Crystal	Space group	System	Method	Remark	Result	experimental value
Ti₃Mo₂	I4/mmm, No. 139	-	r2SCAN	-	ρ0 × λ (∥ c) 8.247 10⁻¹⁶ Ω m²	-
ZrTiCo₂Cu₂In₂	P4̄m2, No. 115	-1.6% biaxial strain in the (110) plane	HSE06	-	theoretical E_gap 0.00 eV	-
Cs2SbOF5	I4mm	-	r2SCAN	-	static εr 5.5	-
ZrPtSi	F4̄3m, No. 216	-	PBEsol	-	heat of formation -1.06 eV atom⁻¹	-
WMoCrC₃	P6̄, No. 174	-	PBEsol	-	bulk modulus B0 374 GPa	-
rhombohedral Ca₃SiO₅	R3m, No. 160	-2.4% biaxial strain in the (10-10) plane	PBEsol	-	wavenumber of the lowest-lying optical phonon at the Brillouin zone centre (negative if imaginary) 49.54 1/cm	-
Ga4Al2N4SbP	Cm	+3% biaxial strain in the (100) plane	r2SCAN	-	lattice constant a 5.944 angstrom; lattice parameter b 10.69 angstrom; c-axis lattice parameter 6.166 angstrom; mass density 4.896 g/cm³; mean nearest-neighbour distance 2.056 angstrom; distance from nitrogen to the closest atom in its first coordination shell 1.945 angstrom	-
Be3Cd2Zn2Se7	R3m	-	GW (G₀W₀@r2SCAN)	-	theoretical E_gap 2.38 eV	-
IrAlS	Pmn2₁, No. 31	on the lattice of IrGaS	DD-r2SCANH	-	theoretical E_gap 1.10 eV	-
A7 Sb	-	+3% biaxial strain in the (10-10) plane	PET-OMAD-S (machine-learned potential)	-	volume per atom 30.8 Å³ per atom	unstrained Sb (R-3m): volume = 30.21 Å³/atom (299 K, diffraction)
BaGeO₃	R3̄, No. 148	-	r2SCAN	-	theoretical E_gap 4.09 eV	-
Na2CaMgAs2	P-4m2	-	BLYP	-	theoretical E_gap 0.85 eV	-
BaCaPd	P2₁/m, No. 11	on the lattice of BaCaNi	PBEsol	without LO-TO splitting	maximum zone-center phonon frequency (no LO-TO splitting) 187 1/cm	-
Ca₂La₂Ru	P4/mmm, No. 123	-	PET-OMat-S (machine-learned potential)	-	shear modulus (VRH average) 14.95 GPa; Hill Young's modulus EH 39.32 GPa; elastic stiffness constant C11 57.60 GPa; elastic stiffness constant C12 38.82 GPa; elastic stiffness constant C13 19.20 GPa; elastic stiffness constant C33 53.87 GPa	-
CaRh₃Ga₂	P6/mmm, No. 191	on the lattice of LaRh3Ga2	rev-vdW-DF2	-	theoretical E_gap 0.00 eV	-
RbIrS₂	R3̄m, No. 166	-	LDA+SOC	-	directionally averaged hole effective mass (harmonic mean) 0.907 m_e	-